Computed values

Q: What does PBE+D3(BJ) give for InS in R3m (on the lattice of InSe)?
A: The average nearest-neighbor distance is 2.579 Å and the mean distance d_avg of the 3 nearest atoms from the S site is 2.579 Å.

Task: estimate the BLYP result for Al2NiCo in #31.
Answer: ΔHf -0.4 eV atom⁻¹

Q: What does HSE06@PBE give for BAlN2 in #115 (-1.5% biaxial strain in the (001) plane, other dimensions held)?
A: The theoretical E_gap is 4.5 eV.

Task: estimate the RPBE result for Al2ScYO6 in #121.
Answer: atomic volume 10 Å³/atom

Task: estimate the PBE result for ZrSrO2I2 in #99.
Answer: theoretical E_gap 1.2 eV

Task: estimate the MACE-MPA-0 (machine-learned potential) result for Ga2FeNiSm in #119 (remark: not the ground state).
Answer: atomic volume 17 Å³/atom

Task: estimate the optB86b-vdW result for ReMo3S5Se3 in #6.
Answer: mean density of states in a window of roughly ±0.4 eV centred on EF 0.253 states/eV per atom

Q: What does MACE-MPA-0 (machine-learned potential) give for Ni6FeMn in #25?
A: The atomic volume is 11 Å³/atom.

Task: estimate the LDA result for Ga4PAs3 in Amm2.
Answer: atomic volume 22 Å³/atom

Task: estimate the PBEsol result for PtCoFe6 in #123.
Answer: net magnetic moment μ 2.3 μB/atom

Task: estimate the GFN1-xTB (tight binding) result for C2GeSi in #12 (at 3 GPa).
Answer: atomic volume 11 Å³/atom

Q: What does PBEsol give for Sn3SiO8 in #71 (Imm2 order)?
A: The atomic volume is 11 Å³/atom.

Task: estimate the GFN1-xTB (tight binding) result for Pb8SeTe7 in #12 (+0.8% uniaxial strain along [010]).
Answer: atomic volume 30 Å³/atom

Q: What does HSE03 give for Mo4S3Te5 in #8?
A: The theoretical E_gap is 0.8 eV.

Task: estimate the PBE result for Ca2CdZnO4 in Pm.
Answer: atomic volume 16 Å³/atom

Task: estimate the rVV10 result for Ge4SSe3 in #6.
Answer: atomic volume 24 Å³/atom

Q: What does r2SCAN give for Al2CoO4 in #227 (remark: not the ground state)?
A: The density is 4.440 g/cc, the average nearest-neighbor distance is 1.918 Å, the lattice parameter a is 8.089 Å and the mean distance d_avg of the 6 nearest atoms from the Al site is 1.913 Å.
Measurements on it find a density of 4370 kg/m³ (291 K) and a = 8.117 Å (cubic).

Q: What does LDA give for Ga3AlN4 in Amm2?
A: The electron band mass is 0.21 m0.

Task: estimate the PET-MAD-S 1.6+D3(BJ) (machine-learned potential) result for Ga2PAs in #35 (-2% uniaxial strain along [100]).
Answer: atomic volume 21 Å³/atom

Q: What does PBEsol give for glaserite-type MgBaNa2P2O8 in #164?
A: The theoretical E_gap is 5.0 eV.

Task: estimate the HSE06@PBE result for SnSiO4 in #5 (-3% biaxial strain in the (001) plane).
Answer: theoretical E_gap 4.6 eV

Q: What does PBEsol give for InAu2Ag in #216?
A: The atomic volume is 18 Å³/atom.

Task: estimate the PBE result for NiBaP in #198.
Answer: ΔHf -0.8 eV atom⁻¹

Q: What does rigid-ion Morse (force field) give for ZrTiO4 in I-4m2 (+2% biaxial strain in the (001) plane)?
A: The strain energy Es is 12.60 meV per atom and the average in-plane normal stress (+ tensile, − compressive) is 7.625 GPa.

Task: estimate the rSCAN result for cubic perovskite SnPbO3 (remark: doubtful).
Answer: directionally averaged hole effective mass (harmonic mean) 1.481 m0

Task: estimate the LDA result for NiTi3Si8 in #221.
Answer: Hill-averaged Poisson ratio 0.373, longitudinal wave velocity of the polycrystalline aggregate 6.425 km s⁻¹, S-wave velocity of the polycrystalline material 2.892 km s⁻¹ and Debye temperature ΘD from the average sound velocity 386.6 K

Q: What does PBEsol give for InGaSe2Te in R3m (remark: doubtful: it includes the strain energy of another functional's geometry)?
A: The ΔHf is -0.4 eV atom⁻¹.

Q: What does PBE+D3(BJ) give for MoWS2Se2 in #156?
A: The electron band mass is 0.52 m0.

Task: estimate the SevenNet-l3i5 (machine-learned potential) result for BaSrHfNbO6 in F-43m.
Answer: ΔHf -3.0 eV atom⁻¹

Q: What does r2SCAN give for YScAlN3 in P3m1?
A: The single-crystal elastic constant C13 is 92.96 GPa, the single-crystal elastic constant C33 is 449.2 GPa and the single-crystal elastic constant C44 is 125.7 GPa.

Q: What does LDA give for SrO in #194 (started as P63/mmc)?
A: The atomic volume is 19 Å³/atom.
In the lab, SrO (Fm-3m) shows a volume of 14.99 Å³/atom (diffraction).

Q: What does HSE06@PBE give for PbCdCs2Br6 in #123 (+3% biaxial strain in the (100) plane, other dimensions held)?
A: The theoretical minimum direct band gap is 2.722 eV.